DFT results

We ran HSE06 on monoclinic NaB₂H₇ (C2) and found that its calculated minimum direct band gap is 7.19 eV.
When Hg2Mo2O7 (P-1) is calculated with r2SCANh, the E_f is -1.59 eV atom⁻¹.
When monoclinic Cs₂BiCl₅ (C2/m) is calculated with HSE06, the calculated energy band gap is 4.64 eV.
When orthorhombic LiAg₃S₂ (Pccm) is calculated with r2SCAN+rVV10, the net magnetic moment μ is 0.00 μB per atom.
Measurements on MoO3 (Pnma) find a formation enthalpy of -745.3 kJ/mol (298 K, Kubaschewski thermochemical tables). We ran r2SCAN+D4 on MoO3-II (P21/m) and found that its E_f is -2.07 eV atom⁻¹.
When rhombohedral CrV(BO₃)₂ (R3̄) is calculated with r2SCAN+U, the mass density is 4.14 g/cc and the formation energy with respect to competing phases is -2 meV/atom.
When CuFeF4 (C2/m) is calculated with r2SCAN, the maximum local magnetic moment is 3.61 μ_B, the μ0M is 0.00 T, the absolute value of the spin polarization at EF is 0.0 % and the ferromagnetic stabilization energy relative to the lowest competing magnetic order is -9 meV per magnetic atom.
We ran r2SCAN+U on Mg2Mo3O8 (P63mc) and found that its net magnetic moment μ is 0.00 μB per atom.
When Be2SiO4 (phenacite, R-3) is measured, the shear modulus is 98.9 GPa (single crystal, 298 K, isotropic average). We ran r2SCAN on orthorhombic Be₂SiO₄ (Imma) and found that its shear modulus of elasticity is 172 GPa and its elastic modulus is 417 GPa.
We ran r2SCAN+D4 on triclinic Hg₇Al₂Br₈ (P1̄) and found that its mass density is 6.37 g/cc and its formation energy with respect to competing phases is 18 meV/atom.
We ran r2SCAN+U+rVV10 on orthorhombic Al₂VO₃(OH)₃ (P2₁2₁2₁) and found that its E_f is -2.36 eV atom⁻¹.
When hexagonal Gd₃NiRh₂Sn₃ (P6̄2m) is calculated with r2SCAN, the net magnetic moment μ is 2.39 μB per atom.
When monoclinic Li₃TlSnSe₄ (P2) is calculated with r2SCAN, the E_f is -0.92 eV atom⁻¹.
We ran r2SCAN+rVV10 on tetragonal PbBiTh₄N₄ (P4/mmm) and found that its net magnetic moment μ is 0.00 μB per atom.
When orthorhombic LiBO₂ (Pna2₁) is calculated with r2SCAN, the shear modulus of elasticity is 123.3 GPa and the elastic modulus is 298 GPa.
In the lab, Th (Fm-3m) shows a density of 11.7 g/cm³ (cubic, 298 K) and a cohesive energy of 602 kJ/mol, or 6.24 eV per atom (standard enthalpy of atomisation). When fcc Th is calculated with r2SCAN, the mass density is 12.04 g/cc, the cohesive energy of the solid is 5.94 eV atom⁻¹ and the N(EF) is 1.16 per eV per atom.
We ran HSE06 on Cs12Ag6F19 (P1) and found that its maximum local magnetic moment is 0.58 μ_B and its μ0M is 0.01 T.
When cubic Co₃PdH (Pm3̄m) is calculated with PBE, the E_f is 0.07 eV atom⁻¹.
We ran r2SCAN+U on NiMn2SbO6 (P1) and found that its calculated minimum direct band gap is 0.76 eV.
When orthorhombic Cs₂Hg₃Te₄ (Pbcn) (NSP calculation) is calculated with r2SCAN+rVV10, the calculated energy band gap is 1.48 eV.
When tetragonal Mn₁₀O₉ (P4̄) is calculated with r2SCAN, the calculated minimum direct band gap is 1.64 eV.
When rhombohedral Zr₂CoAl₃ (R3̄m) is calculated with r2SCAN, the maximum local magnetic moment is 1.52 μ_B, the μ0M is 0.00 T, the absolute value of the spin polarization at EF is 0.0 % and the ferromagnetic stabilization energy relative to the lowest competing magnetic order is -44 meV per magnetic atom.
When tetragonal Cs₂SrCl₄ (I4/mmm) is calculated with DD-r2SCANH with spin-orbit coupling, the excess of the smallest direct bandgap over the fundamental bandgap at the DD-r2SCANH level is 0.02 eV.
When Ti4MoB2As (I4/mcm) is calculated with the RPA on formation and cohesion (on PBEsol's orbitals) (remark: from hcp Ti and grey As), the formation energy in the random phase approximation is -0.80 eV atom⁻¹.